GaAl3P4 (P-43m) / HSE06 / theoretical least direct gap 2.30 eV
MnSSe4Zn4 (Imm2, #44) / HSE06 / theoretical least direct gap 2.69 eV / theoretical band gap with spin-orbit coupling 2.63 eV
GeMg2N4Sn (Pmn21, #31) / r²SCAN / theoretical least direct gap 1.95 eV
LuCuS2 (P3m1) / r2SCANh / theoretical least direct gap 3.05 eV / theoretical band gap with spin-orbit coupling 2.33 eV / density 6.44 g/cm³ / energy above competing phases -17 meV/atom
AsMgPSn (I212121, #24) / r2SCANh / theoretical least direct gap 1.86 eV / theoretical band gap with spin-orbit coupling 1.82 eV / density 3.96 g/cm³ / energy above competing phases 4 meV/atom
cubic double perovskite strontium aluminum tantalate / HSE06 / theoretical least direct gap 5.28 eV / theoretical band gap with spin-orbit coupling 5.18 eV / density 6.76 g/cm³ / energy above competing phases -38 meV/atom
Ga4GeSb2Se (I-42m, #121) / HSE06 / theoretical least direct gap 0.66 eV / theoretical band gap with spin-orbit coupling 0.46 eV
Al2P4Sr3 (C2/c, #15) / HSE06 / theoretical least direct gap 1.97 eV
Cu2Ta4O11 (C2/c) / HSE06 / theoretical least direct gap 2.77 eV
Ag2F6Ni (P42/mnm, #136) / HSE06 / theoretical least direct gap 0.92 eV
chromatite (calcium chromate) / HSE06+D3 / theoretical least direct gap 3.82 eV / density 3.24 g/cm³ / energy above competing phases -80 meV/atom [experiment: density 3.22 g/cm³ (293 K)]
Li3TaO4 (P2/c) / HSE06 / theoretical least direct gap 6.39 eV / density 5.92 g/cm³ / energy above competing phases -20 meV/atom [experiment: Li3TaO4 (alloy, Fm-3m): smallest direct gap 4.95 eV (diffuse reflectance)]
Sc2In4O9 (P-3c1) / HSE06 / theoretical least direct gap 4.13 eV / theoretical band gap with spin-orbit coupling 4.01 eV
Hf3O8Si (P-43m, #215) / HSE06 / theoretical least direct gap 6.08 eV / density 9.21 g/cm³ / energy above competing phases 76 meV/atom
YScO3 (Pnma) / r²SCAN / theoretical least direct gap 5.06 eV
stillwellite (BCeO5Si) (P31, #144) / HSE06 / theoretical least direct gap 4.69 eV / theoretical band gap with spin-orbit coupling 4.67 eV / density 4.75 g/cm³ / energy above competing phases -16 meV/atom [experiment: density 4.61 g/cm³ (stillwellite)]
MgAl2O4 spinel (Fd-3m) / HSE06 / theoretical least direct gap 7.24 eV
Mg3Te4Zn (I-42m, #121) / HSEsol / theoretical least direct gap 2.91 eV / theoretical band gap with spin-orbit coupling 2.62 eV / density 4.23 g/cm³ / energy above competing phases 12 meV/atom
Cl6Li3Lu (C2, #5) / HSE06 / theoretical least direct gap 6.91 eV
NaNbSe2 (P63/mmc) / HSE06 / theoretical least direct gap 1.57 eV
AgCl4Sb (C2/c, #15) / HSE06 / theoretical least direct gap 3.63 eV
AgCd2InSe4 (I-42m) / HSE06 / theoretical least direct gap 1.19 eV
Dy2O7Pt2 (Fd-3m, #227) / HSE06 (remark: 4f levels left out) / theoretical least direct gap 3.66 eV / theoretical band gap with spin-orbit coupling 3.07 eV
Er2TeO6 (P42/mnm) / HSE06 (remark: 4f levels left out) / theoretical least direct gap 4.80 eV / theoretical band gap with spin-orbit coupling 4.80 eV